DFT results

The (311) surface of Pt6ZnSb [Fm-3m] was studied in DFT-PBEsol, where its specific surface energy equals 1.78 J m⁻². Within BEEF-vdW, Ta2MnAl3 [R-3m] (compare: mixture) is found to have an E_f (BEEF-vdW) of -0.325 eV atom⁻¹, a formation energy uncertainty from the BEEF-vdW ensemble of 0.061 eV atom⁻¹, an ensemble error estimate for the energy with respect to the mixture of competing phases of 28 meV per atom and an ensemble probability of stability against decomposition into its competing phases of 75 %. Within r2SCAN+rVV10, Ti5Bi [P21/m] (remark: the magnetic order is undecided) is found to have a maximum magnetic moment on an individual atom of 0.91 μ_B, a magnetization of 0.17 T and an abs(P(EF)) of 0.00 %. LaVO4 [P21/c] was studied in DFT-r2SCAN, where its total magnetic moment per atom equals 0.00 μB per atom. CsYCdSe3 [Cmcm] was studied in DFT-HSE06, where its calculated minimum direct band gap equals 3.14 eV and its calculated band gap with SOC equals 3.02 eV. Experiment gives CsYCdSe3 (Cmcm) an optical gap of 2.54 eV (for light along the 11.1 Å axis, at an unstated temperature, by optical absorption, on a single crystal). Within r2SCAN+rVV10 with independent particles and HSE06's gap, Ti4SnO10 [P-1] (gap: HSE06, wavelength: 589, thickness: 500) is found to have a spread in the absorption edge across light polarizations of 0.23 eV, a linear absorption coefficient at a wavelength of 589 nm of 0.00 per μm, a photovoltaic efficiency limit for an absorber thickness of 500 nm of 0.2 %, an ε∞ (IPA) of 5.41 and an Abbe no. of 18.6. CaFeC [P4/nmm] was studied in r2SCAN+rVV10, where its shear modulus G equals 40 GPa and its Young's modulus E equals 100 GPa. The (001) face of NbPd6Zn [P4/mmm] was studied in DFT-r2SCAN (remark: on the Pd side of (001), next to Pd), where its r²SCAN barrier height ΔE‡ for dissociating adsorbed H2S equals 0.11 eV, its r2SCAN dissociative adsorption energy of H2S (adjacent fragments) equals -1.67 eV and its energy of the H2S dissociation transition state with the r2SCAN functional equals -0.539 eV. Within BEEF-vdW, CoB (cobalt monoboride) [Pnma] is found to have a calculated density of 7.42 g cm⁻³, an E_hull (compound itself excluded from the hull) of -146 meV per atom and a D(EF) of 0.16 per eV per atom. Measurements on it find a density of 7.25 g/cm³ (291 K). K3SbSeS3 [R3c] was studied in DFT-HSE06, where its calculated minimum direct band gap equals 3.18 eV and its calculated band gap with SOC equals 3.13 eV. Within r2SCAN+rVV10, against HSE06's band edges, the point defect Sb_Se in MgZnSe2 [Pmn21] is found to have a position of the defect's donor level below E_CBM of 2.27 eV, an acceptor CTL w.r.t. VBM of 1.36 eV and a depth ΔE of the deepest defect level from the closer of Ec and Ev of 1.36 eV. Hf2Mo2C3 [R-3m] was studied in DFT-r2SCAN, where its mean atomic volume equals 12.4 Å^3/atom. HfMn [Fd-3m] was studied in DFT-r2SCAN, where its calculated density equals 11.06 g cm⁻³, its E_hull (compound itself excluded from the hull) equals 12 meV per atom, its atomisation energy per atom equals 4.96 eV atom⁻¹ and its D(EF) equals 0.71 per eV per atom. Within the study of a defect (r2SCAN, against HSE06's band edges), the point defect Co_Si in CaSiP2 [P41212] is found to have an energy of formation of the defect with the Fermi energy at the gap centre, in the growth limit that favours it of 2.91 eV. Within DFT-r2SCAN, a neutral O vacancy in PbTiTeO6 [P-31c] is found to have a vacancy-induced Δμ_tot of 0.00 μ_B. Within DFT-r2SCAN, Fe7Al3 [P4/mmm] is found to have a calculated density of 6.35 g cm⁻³, an E_hull (compound itself excluded from the hull) of 45 meV per atom, an atomisation energy per atom of 4.51 eV atom⁻¹ and a D(EF) of 0.50 per eV per atom.